First-principles data

* tetragonal hafnium orthosilicate in P-421m: r²SCAN atomic volume 10.0 Å³ per atom; vs expt.: HfSiO4 (I41/amd): volume = 10.73 Å³/atom (diffraction)